Computed values

Calculations on chalcopyrite CuBSe2 (I-42d, #122) (-3% [001] uniaxial strain) with HSE yield an average volume per atom of 16.8 Å3/atom.
With HSE, we obtain for Co2TaSi2 (Fmmm, #69) an average volume per atom of 12.3 Å3/atom.
Calculations on Mo2In3Sb (Fmm2) with HSE yield an average volume per atom of 21.1 Å3/atom.
With vdW-DF2, we obtain for ZnSc4P4S (R3m) an average volume per atom of 26.2 Å3/atom.
With GGA-PBEsol, we obtain for Cd2SiTe4 (I-42m) an average volume per atom of 33.3 Å3/atom.
Calculations on CoPt (P4/nmm, #129) with MS-PBEl yield an average volume per atom of 12.9 Å3/atom. In experiments on CoPt (P4/mmm), the volume is 13.34 Å³/atom (diffraction).
Calculations on Hf3N4 (R-3m, #166) with PET-OMat-S (machine-learned potential) yield an average volume per atom of 12.1 Å3/atom. As measured, Hf3N4 (I-43d) has a volume of 10.75 Å³/atom (diffraction).
Calculations on Ta4NiCo (I422, #97) with r²SCAN yield an average volume per atom of 15.4 Å3/atom.
Calculations on rhombohedral Bi2Se3 (R-3m) (+2.4% uniaxial strain along [11-20]) with HSE06+D3(BJ) yield an average volume per atom of 27.5 Å3/atom. When unstrained Bi2Se3 (R-3m) is measured, the volume is 28.38 Å³/atom (diffraction).
With r²SCAN, we obtain for Pb2SeTe (R-3m) (+1.5% biaxial strain in the (0001) plane) an average volume per atom of 32.5 Å3/atom.
Calculations on NbCo2B2 (Fmmm, #69) with r²SCAN yield an average volume per atom of 9.5 Å3/atom.
Calculations on GaB3As3P (P3m1, #156) with MS1 yield an average volume per atom of 15.2 Å3/atom.
With MACE-MPA-0 (machine-learned potential), we obtain for Y2IrSi (Amm2) an average volume per atom of 22.2 Å3/atom.
With vdW-DF3-opt2, we obtain for Hf4Ta4Se3S (I4mm, #107) an average volume per atom of 19.1 Å3/atom.
With GGA-PBEsol, we obtain for LiScPtSi (F-43m) (+2% biaxial strain in the (001) plane) an average volume per atom of 14.7 Å3/atom.
Calculations on Cs2ZrBr5I (I4mm, #107) (-0.8% (100) biaxial strain) with r²SCAN yield an average volume per atom of 38.3 Å3/atom.
With BEEF-vdW, we obtain for CuAsS (Pmn21) an average volume per atom of 18.2 Å3/atom. In experiments on CuAsS (Pnma), the volume is 19.37 Å³/atom (diffraction).
With PET-OMat-S (machine-learned potential), we obtain for Ni4Ag (R-3m) an average volume per atom of 12.2 Å3/atom.
Calculations on ScPd5Sb (P4/mmm, #123) with AM05 yield an average volume per atom of 16.7 Å3/atom.
Calculations on rutile SnO2 (P4_2/mnm, #136) (pressurized to 5 GPa) with rigid-ion Morse (force field) yield an average volume per atom of 11.7 Å3/atom. As measured, SnO2 (P42/mnm) at ambient pressure has a volume of 11.91 Å³/atom (diffraction).
With SevenNet-l3i5+D3(BJ) (machine-learned potential), we obtain for PNO2F6 (C2/m, #12) (pressurized to 3 GPa) an average volume per atom of 11.0 Å3/atom.
With optB86b-vdW+U, we obtain for scheelite-type CaMoO4 (I4_1/a, #88) (-1% (001) biaxial strain) an average volume per atom of 12.8 Å3/atom. When unstrained CaMoO4 (I41/a) is measured, the volume is 12.99 Å³/atom (298 K, diffraction).
With HSE, we obtain for ScFeGa5 (P4/mmm, #123) an average volume per atom of 15.9 Å3/atom.
Calculations on GeSnSTe (C2/m) with HISS yield an average volume per atom of 26.0 Å3/atom.
Calculations on Fe3MgSn2 (P6/mmm, #191) with optPBE-vdW yield an average volume per atom of 17.9 Å3/atom.
With Hartree-Fock, we obtain for c-Zr3N4 (I-43d, #220) (-2% (001) biaxial strain) an average volume per atom of 11.5 Å3/atom. Experimentally, unstrained Zr3N4 (I-43d) has a volume of 10.94 Å³/atom (diffraction).
Calculations on CaCr2As2 (P-3m1, #164) with PET-OMat-S (machine-learned potential) (remark: not the ground state) yield an average volume per atom of 21.5 Å3/atom.
Calculations on CrFe4Pd (F-43m, #216) with mBEEF yield an average volume per atom of 13.2 Å3/atom.
Calculations on BaMgOPo (P6_3mc, #186) (+3% (0001) biaxial strain) with r²SCAN+D4 yield an average volume per atom of 29.4 Å3/atom.
With PET-OMat-S (machine-learned potential), we obtain for TiWN2 (Pmmn, #59) an average volume per atom of 9.9 Å3/atom.
With GGA-PBEsol, we obtain for Mg3Zn3Se4Te2 (P3m1, #156) an average volume per atom of 26.2 Å3/atom.
With optB88-vdW, we obtain for HfW2O8 (P-3m1) (+1.6% biaxial strain in the (0001) plane) (remark: doubtful: it relaxed to a cell whose proportions differ from the given one's by over 8%) an average volume per atom of 15.1 Å3/atom.